K2SiH6 (space group Fm-3m); B1WC; calculated largest energy gap near the Fermi level: 2.976 eV; calculated highest occupied to lowest unoccupied eigenvalue gap: 2.976 eV
Ca6O8Ti (space group Fm-3m), neutral O vacancy (V_{O}) (5-fold site), 30-atom host supercell; HSE06; calculated largest energy gap near the Fermi level: 3.669 eV; calculated highest occupied to lowest unoccupied eigenvalue gap: 1.336 eV
LaVO4 (space group P21/c), As substituting for O (site 1 of 4), 1 in 16; HISS; calculated largest energy gap near the Fermi level: 2.040 eV; calculated highest occupied to lowest unoccupied eigenvalue gap: 2.040 eV; total magnetic moment per cell: 1 μ_B; largest atomic spin magnetic moment: 0.403 μ_B [experimental value: undoped LaVO4 (monoclinic monazite, P21/c): band gap = 3.5 eV (powder)]
Ga2Se2Te (space group I41md), Cl substituting for Se, 1 in 12; vdW-DF2; calculated largest energy gap near the Fermi level: 0.845 eV; calculated highest occupied to lowest unoccupied eigenvalue gap: 0.000 eV